Computed values

## ScTc2Si [Fm-3m]
r2SCAN results
V/N: 14.6 Å3/atom

## strontium magnesium tantalate [P-3m1]
r2SCAN results
V/N: 12.8 Å3/atom

## α-boron oxide [P3121]
HSE06 results
V/N: 9.5 Å3/atom
experiment: volume 9.05 Å³/atom (diffraction)

## RbLuSe2 [R-3m]
r²SCAN+rVV10 results
V/N: 28.9 Å3/atom
experiment: volume 29.06 Å³/atom (153 K, diffraction)